Calculated properties

Within rVV10, triclinic C₈H₇BrSe₂ (space group #2) is found to have a bulk modulus B of 13 GPa.
rhombohedral Mg₄Pt₂PdIn (space group #166) was studied in PET-OMat-S (machine-learned potential), where its bulk modulus B equals 89 GPa.
Within GFN1-xTB (tight binding), PbTe (space group P63/mmc) (started as NiAs type) is found to have a bulk modulus B of 94 GPa. Experiment gives PbTe (rock salt, Fm-3m) a bulk modulus of 45.6 GPa (0 K, ultrasonic wave velocity in single crystal).
Within r2SCAN, monoclinic Al₅P₂As₂Sb (space group #5) (keeping the Ga₅P₂As₂Sb lattice) is found to have a bulk modulus B of 80 GPa.
BaCa3O4 (space group Cmmm) was studied in HSE06, where its bulk modulus B equals 99 GPa.
Within PET-OMat-S (machine-learned potential), Zr2IrNi3Si4 (space group P-4m2) is found to have a bulk modulus B of 176 GPa.
Within r2SCAN, trigonal Ag₂InGaS₄ (space group #164) is found to have a bulk modulus B of 67 GPa.
monoclinic AgGe₂P₃ (space group #9) was studied in PET-MAD-S 1.6 (machine-learned potential), where its bulk modulus B equals 71 GPa.
Within r2SCAN, Sc4CGa2 (space group I4/mmm) (on the lattice of Y4CGa2) is found to have a bulk modulus B of 12 GPa.
Within CHGNet 0.3.0 (machine-learned potential), monoclinic In₂NbSbO₈ (space group #3) is found to have a bulk modulus B of 128 GPa.
Within PBEsol, orthorhombic ordered MgS₀.₅Te₀.₅ (space group #26) is found to have a bulk modulus B of 45 GPa.
rhombohedral Pt₃Au₂Ga₂ (space group #166) was studied in HISS, where its bulk modulus B equals 162 GPa.
Within r²SCAN+D3(BJ), rhombohedral LaInSe₃ (space group #160) is found to have a bulk modulus B of 32 GPa.
Within PET-MAD-S 1.6 (machine-learned potential), Nb3Pt2 (space group I4/mmm) is found to have a bulk modulus B of 171 GPa.
Within PET-OMat-S (machine-learned potential), triclinic Cd₂CuC₁₀N₄O₈H₁₄Cl₄ (space group #2) is found to have a bulk modulus B of 15 GPa.
Within r2SCAN, MnAu3 (space group Pm-3m) (remark: not the ground state) is found to have a bulk modulus B of 138 GPa.
monoclinic Ni₃PtCu₄ (space group #10) was studied in MACE-MPA-0 (machine-learned potential), where its bulk modulus B equals 167 GPa.
Within PBEsol, tetragonal NbP (space group #109) is found to have a bulk modulus B of 203 GPa. When it is measured, the bulk modulus is 207 GPa (synchrotron XRD in a diamond anvil cell).
Within PBEsol, hexagonal Cs₂AgCuTe₂ (space group #187) is found to have a bulk modulus B of 29 GPa.
Within PBEsol, cubic Rb₂CdZnF₆ (space group #225) is found to have a bulk modulus B of 72 GPa.
tetragonal CuInSnTe₄ (space group #82) was studied in MACE-MPA-0 (machine-learned potential), where its bulk modulus B equals 26 GPa.
TlNa4Cl5 (space group Immm) was studied in HSE06, where its bulk modulus B equals 22 GPa.
Within PBEsol, orthorhombic CaYCo₂Ga (space group #44) is found to have a bulk modulus B of 89 GPa.
Ba2HfO4 (space group I4/mmm) (at 15 GPa) was studied in r2SCAN (remark: doubtful: two programs disagree under PBEsol), where its bulk modulus B equals 191 GPa.